First-principles data

- zinc-blende SrO in F-43m: r²SCAN density 3.952 g/cm³, mean distance to the nearest neighbour 2.418 Å, lattice constant a 5.584 Å, mean distance from the Sr site to its 4 nearest neighbours 2.418 Å; vs measured: SrO (cubic, Fm-3m): density 4.99 g/cm³ (single crystal, 300 K)
- wurtzite CdO in P63mc: r²SCAN (remark: without LO-TO splitting) highest zone-center phonon frequency 436 cm-1; vs measured: CdO (rocksalt, Fm-3m): highest zone-centre phonon 262 cm⁻¹ (infrared measurements)